First-principles data

* TmPt2 [Fd-3m]: rev-vdW-DF2 cell volume per atom 18.3 A^3/atom [experimental value: volume 17.97 Å³/atom (diffraction)]
* green phase BaHo2CuO5: B3LYP cell volume per atom 14.0 A^3/atom [experimental value: volume 13.67 Å³/atom (diffraction)]
* NdIr2 [Fd-3m, #227]: DFT-LDA cell volume per atom 17.9 A^3/atom [experimental value: volume 18.33 Å³/atom (diffraction)]
* Ag2PdO2 [Immm, #71]: GGA-PBE cell volume per atom 14.3 A^3/atom [experimental value: volume 13.56 Å³/atom (diffraction)]
* rhombohedral Cs4PbBr6: MS2 cell volume per atom 43.6 A^3/atom [experimental value: volume 42.74 Å³/atom (293 K, diffraction)]
* Li [Im-3m]: PBE+D3 cell volume per atom 18.3 A^3/atom [experimental value: volume 21.63 Å³/atom (293 K, diffraction)]
* FeCr2O4 [Fd-3m]: B3LYP cell volume per atom 10.7 A^3/atom [experimental value: volume 10.50 Å³/atom (diffraction)]
* alpha-Sr: PBE0 cell volume per atom 55.7 A^3/atom [experimental value: volume 56.32 Å³/atom (diffraction)]